Calculated properties

r²SCAN predicts that LaTlS<sub>2</sub> (space group R-3m) has a computed direct gap E<sub>g</sub>,dir of 2.915 eV.

r²SCAN gives MgZn<sub>4</sub>S<sub>3</sub>Se<sub>2</sub> (space group R3m) a computed direct gap E<sub>g</sub>,dir of 2.121 eV.

Experimentally, CaMgAsO4F (C2/c) has a = 6.691, b = 8.958, c = 7.577 Å (powder X-ray diffraction, on the paper's own axes). Experimentally, CaMgAsO4F (tilasite, C2/c) at ambient pressure has a density of 3.7 g/cm³. r²SCAN predicts that tilasite (CaMgAsO<sub>4</sub>F) (at a pressure of 12 GPa) has a cell length a of 6.458 Å, a length of lattice vector b of 8.750 Å, a unit-cell edge length c of 6.744 Å, a calculated density of 4.215 g/cm³, a mean nearest-neighbour (NN) spacing of 1.783 Å and a minimum first-shell distance around Ca of 2.199 Å.

TM gives HfPtNiGa (space group P-6m2) a mean atomic volume of 15.4 Å3/atom.

HSE gives NbRuNiAl (space group I-4m2) a formation enthalpy of -0.58 eV/atom.

As measured, unstrained CuO (tenorite, C2/c) has a density of 6450 kg/m³. r²SCAN predicts that CuO (space group P42/mmc) (+1.2% uniaxial strain along [001]) has a cell length a of 2.878 Å, a unit-cell edge length c of 5.187 Å, a calculated density of 6.147 g/cm³, a mean nearest-neighbour (NN) spacing of 1.937 Å, a minimum first-shell distance around O of 1.937 Å and a distance from oxygen to the furthest atom in its first coordination sphere of 1.937 Å.

MS1 predicts that CuZnHgBO<sub>4</sub> (space group I-4) has a net spin moment of 0.02 μB per atom.

GGA-PBEsol predicts that MgCd<sub>3</sub>S<sub>3</sub>Se (space group Cm) has a Debye temperature (elastic) of 223.4 K.